- Ti2S3Se (space group P3m1): PBE+D3(BJ) volume 18.7 Å³ per atom
- GeO2 (space group Fm-3m): DFT (r2SCAN) volume 9.0 Å³ per atom [lab value: GeO2 (P42/mnm): volume = 9.26 Å³/atom (diffraction)]